At the HSE06@PBE level, a sheet of Tl4O3 shows a calculated bandgap energy of 1.54 eV. According to PBE, tetragonal FeNiN in P4/mmm has a mean density of states in a window of roughly ±0.2 eV centred on E_F of 0.743 states/eV per atom, an average Fermi velocity of 2.663 10⁵ m/s, an electron spin polarization in an energy window around E_F of -12.26 % and a largest atomic spin magnetic moment of 2.253 μ_B. At the PBE level, fcc elemental tin shows a mean density of states in a window of roughly ±0.2 eV centred on E_F of 0.548 states/eV per atom, an average Fermi velocity of 14.48 10⁵ m/s, a free-carrier plasma energy averaged over all directions of 10.52 eV, a product of resistivity and electron mean free path, averaged over directions of 6.736 10⁻¹⁶ Ω m² and a ΔE with respect to the β-tin structure of 25.43 meV atom⁻¹. According to revPBE, orthorhombic dicobalt germanide in Pnma has a mean density of states in a window of roughly ±0.4 eV centred on E_F of 1.015 states/eV per atom, an electron spin polarization in an energy window around E_F of -37.03 % and a largest atomic spin magnetic moment of 0.883 μ_B. At the PBEsol level, tetragonal Ba2ZrNbO6 in P4/mmm shows a mean density of states in a window of roughly ±0.2 eV centred on E_F of 0.215 states/eV per atom. According to PET-OMat-S (machine-learned potential), hexagonal diamond (carbon) has a volume per atom of 5.7 A^3/atom. As measured, C (P63/mmc) has a volume of 5.56 Å³/atom (diffraction). At the PET-MAD-S 1.6 (machine-learned potential) level, trigonal ordered LiCl0.5I0.5 in P3m1 shows a formation energy of -1.77 eV/atom. According to r2SCAN, tetragonal In2BAlN4 in I-4 (+2% biaxial strain in the (001) plane, other dimensions held) has an energy relative to the unstrained structure of 12.13 meV atom⁻¹ and a half-trace of the in-plane stress tensor (compression negative) of 8.344 GPa. According to SevenNet-0 (machine-learned potential), trigonal AlNiCu in P3m1 has a single-crystal elastic constant C44 of 54.21 GPa, a Poisson's ratio (Voigt–Reuss–Hill average) of 0.364, an isotropic aggregate V_P of 5.569 km s⁻¹, a transverse wave speed c_T in a polycrystalline solid of 2.577 km s⁻¹ and a Debye temperature from elastic constants of 372.3 K. According to PBEsol, monoclinic ordered W0.6Mo0.4 in C2/m (+1.5% shear strain between [001] and [010]) has a mean density of states in a window of roughly ±0.2 eV centred on E_F of 0.519 states/eV per atom, an energy relative to the unstrained structure of 1.429 meV atom⁻¹ and a τ_shear of 1.977 GPa. According to r2SCAN, orthorhombic Ti2N2O in Cmc21 has a conduction-band effective mass of 0.92 m₀. According to PBE+D3(BJ), As2S3 in C2/m (on the lattice of As2Se3) has a G_Hill of 12.13 GPa, an aggregate Young's modulus Y (VRH) of 26.59 GPa and a Poisson's ratio (Voigt–Reuss–Hill average) of 0.096. In experiments on unstrained As2S3 (amorphous), the Young's modulus is 15.9 GPa (298 K) and the Poisson's ratio is 0.3. In experiments on unstrained As2S3 (amorphous, glass), the shear modulus is 6.48 GPa. At the LDA level, marcasite ferrous disulfide in Pnnm (+2% biaxial strain in the (001) plane, other dimensions held) shows an energy relative to the unstrained structure of 13.29 meV atom⁻¹ and a half-trace of the in-plane stress tensor (compression negative) of 8.136 GPa. According to PBE, rhombohedral Sm3V2Se6S2 in R-3c has a lattice parameter along the a axis of 8.914 angstrom and a lattice parameter c of 27.90 angstrom. At the PBE level, Na3H6TaO7 in R3 (+0.8% biaxial strain in the (0001) plane) (remark: doubtful) shows a direction-averaged hole mass m_h (harmonic mean) of 5.110 m₀. At the r²SCAN+D3(BJ) level, hexagonal SnMoS4 in P-6m2 (remark: doubtful: the gap is so narrow that the bands may be inverted) shows a direction-averaged hole mass m_h (harmonic mean) of 0.928 m₀. According to PBEsol, orthorhombic Hf2VTaSi4 in Pmmm has a mean density of states in a window of roughly ±0.2 eV centred on E_F of 0.544 states/eV per atom. At the r2SCAN level, perovskite cadmium metastannate (remark: doubtful: it includes the strain energy of another functional's geometry) shows a formation energy of -1.69 eV/atom. At the PBE level, SnSi2O6 in C222 (on the lattice of GeSi2O6) shows a mean nearest-neighbour (NN) spacing of 1.639 angstrom and an average distance from the Sn site to its 4 nearest neighbors of 1.930 angstrom. At the rVV10 level, rhombohedral GeSb2SeTe3 in R3m shows a lattice parameter along the a axis of 4.289 angstrom, a lattice parameter c of 41.25 angstrom, a crystal density of 5.896 g/cm³, a mean nearest-neighbour (NN) spacing of 2.972 angstrom, a smallest first-neighbour distance of antimony of 2.882 angstrom and a longest Sb bond length in the first coordination shell of 3.232 angstrom. At the MEAM (force field) level, rock-salt columbium carbide in Fm-3m (at 3 GPa) (remark: without LO-TO splitting) shows an ω_max(Γ) of 532 cm-1. Experimentally, NbC (Fm-3m) at ambient pressure has a zone-centre TO phonon of 17 THz (zone-centre optical mode, TO and LO not distinguished). At the rev-vdW-DF2 level, orthorhombic ordered W0.25Mo0.75Te2 in Imm2 (+2.4% uniaxial strain along [010]) (remark: doubtful) shows a conduction-band effective mass of 0.49 m₀. At the HSE06 level, a sheet of hafnium(IV) sulfide (+2.25% biaxial strain in its plane) shows a calculated E_g^dir of 3.037 eV. At the PBE level, monoclinic InGaNAs in Pm (-0.5% biaxial strain in the (001) plane) shows a mean density of states in a window of roughly ±0.4 eV centred on E_F of 0.117 states/eV per atom, an energy relative to the unstrained structure of 0.508 meV atom⁻¹ and a half-trace of the in-plane stress tensor (compression negative) of -0.767 GPa.